First-principles data

Within DFT (r2SCAN), Nb2Ni3S8 (space group Pbam) is found to have a volume per atom of 18.9 Å³/atom. PrCu2In (space group Fm-3m) was studied in DFT (r2SCAN), where its volume per atom equals 19.4 Å³/atom. As measured, PrCu2In (Fm-3m) has a volume of 19.40 Å³/atom (diffraction). Within r2SCAN+rVV10, Ba2SrInO (space group No. 123) is found to have a volume per atom of 31.1 Å³/atom. Within DFT (r2SCAN), La3Pd2Zn2Si4 (space group No. 71) is found to have a volume per atom of 20.5 Å³/atom.